Calculated properties

1. ZrWSnS6 (space group Cm): rev-vdW-DF2 volume 21.3 Å³/atom
2. NbSe (space group P63/mmc): DFT-PBEsol density of states within about 0.2 eV of the Fermi level 0.746 states/eV per atom, mean Fermi velocity 4.943 10⁵ m/s, shear modulus (Hill average) 84.89 GPa, Young's modulus (Hill average) 217.6 GPa, elastic constant C11 219.5 GPa, elastic constant C12 114.7 GPa
3. B2CS (space group I-42d): DFT-HSE06 calculated band gap 2.24 eV
4. C6H12N2PdS4 (space group P-1), at 3 GPa: r2SCAN+D3(BJ) hole mass (harmonic mean over directions) 2.110 m_e
5. In4C2SSe (space group I-4): DFT-PBEsol elastic Debye temperature 301.2 K
6. BaMoSe4 (space group I41/a): DFT-HSE06 calculated smallest direct gap 1.317 eV
7. NaLiNb2Se4 (space group P-3m1): PET-OMat-S (machine-learned potential) shear modulus (Hill average) 39.58 GPa, Young's modulus (Hill average) 98.87 GPa, elastic constant C11 135.1 GPa, elastic constant C12 53.66 GPa, elastic constant C13 29.90 GPa, elastic constant C33 104.2 GPa
8. Fe3N (space group P-6m2): DFT (LDA) magnetic moment 0.55 μB/atom [measured: Fe3N (P6322): saturation moment per atom = 1.5 μB (spontaneous magnetisation)]
9. CVMo (space group P3m1): DFT-r2SCAN density of states within about 0.2 eV of the Fermi level 0.524 states/eV per atom
10. CuCr5Se8 (space group F-43m), -1.2% biaxial strain in the (001) plane: DFT-r2SCAN volume 20.4 Å³/atom
11. V3Ir2 (space group P4/mmm): SOGGA11 volume 14.2 Å³/atom
12. Sr3Zn3SeTeS4 (space group C2): DFT-HSE06 calculated smallest direct gap 2.108 eV
13. SrMgPd2Zn (space group I-4m2): DFT-HSE06 bulk modulus 62 GPa
14. CeRuFe (space group Imma): PET-OMat-S (machine-learned potential) bulk modulus 111 GPa
15. MnCo2Ni9 (space group I4/mmm), I4/mmm order with 56% unlike pairs: DFT-PBEsol density of states within about 0.4 eV of the Fermi level 1.243 states/eV per atom, spin polarisation near the Fermi level -56.01 %, largest spin moment on one atom 3.187 μB, energy relative to the P4/mmm order 0.230 meV/atom
16. KHg4Bi3 (space group P4/mmm), -3% biaxial strain in the (001) plane: DFT-r2SCAN energy relative to the unstrained cell 7.963 meV/atom, mean in-plane stress, positive in tension -1.137 GPa
17. Ba2ZnO3 (space group P-3m1): DFT-PBEsol hole mass (harmonic mean over directions) 0.941 m_e
18. AlCoF6 (space group R-3): rMS-RPBEl (remark: doubtful: the average over energy may be far from the value at the Fermi level itself, and can even change the other way) density of states within about 0.2 eV of the Fermi level 0.631 states/eV per atom
19. K6Fe2O5 (space group Cm), +0.8% uniaxial strain along [001]: PBEsol+U magnetic moment 0.00 μB/atom
20. Np (space group P4/nmm), +2% biaxial strain in the (001) plane: DFT-HSE06 calculated band gap 0.00 eV [measured: unstrained Np (β, P4/nmm): band gap = 0 eV (metallic, no gap)]
21. Sb3GaS4Te2 (space group Cm): DFT (LDA) (remark: doubtful: it includes the strain energy of another functional's geometry) formation energy -0.11 eV/atom
22. MgLa3S (space group Pmmm): SevenNet-0 (machine-learned potential) (remark: doubtful: it relaxed to a cell whose proportions differ from the given one's by over 8%) lowest optical phonon at the zone centre (negative if imaginary) 40.49 cm⁻¹
23. Zr3NbGa2C2 (space group P-3m1): DFT-r2SCAN formation energy -0.81 eV/atom
24. Mo2As2P (space group Imm2), Imm2 order with 10% unlike pairs: MACE-MPA-0 (machine-learned potential) volume 16.8 Å³/atom
25. Hf4TiBN4 (space group I4/m): DFT-r2SCAN density 11.86 g/cm³, mean distance to the nearest neighbour 2.239 Å, lattice constant a 7.197 Å, lattice constant c 4.479 Å, mean distance from the Ti site to its 6 nearest neighbours 2.277 Å
26. Cu2CdSnTe4 (space group P1): DFT (LDA) (remark: doubtful: it includes the strain energy of another functional's geometry) energy relative to the I-42m order 46.56 meV/atom
27. Ba2PtCuSb2 (space group P-6m2), +3% biaxial strain in the (0001) plane: DFT-r2SCAN strain normal to the (0001) plane -2.039 %
28. SrCd6ZnAg3 (space group Amm2): DFT-r2SCAN lattice constant a 4.559 Å, lattice constant b 7.935 Å, lattice constant c 13.41 Å, density 7.883 g/cm³, mean distance to the nearest neighbour 2.825 Å, shortest distance from Cd to its first shell of neighbours 2.735 Å
29. BaMg3O4 (space group Cmmm): mBEEF hole mass (harmonic mean over directions) 1.078 m_e
30. Ga5P2AsSb2 (space group I-4m2): mTASK calculated band gap 1.24 eV
31. Fe3Pt2PdNi6 (space group Pmm2): DFT-r2SCAN density of states within about 0.4 eV of the Fermi level 0.659 states/eV per atom, spin polarisation near the Fermi level -57.05 %, largest spin moment on one atom 3.298 μB
32. Hf5Se4 (space group I4/m): PET-OMat-S (machine-learned potential) volume 21.3 Å³/atom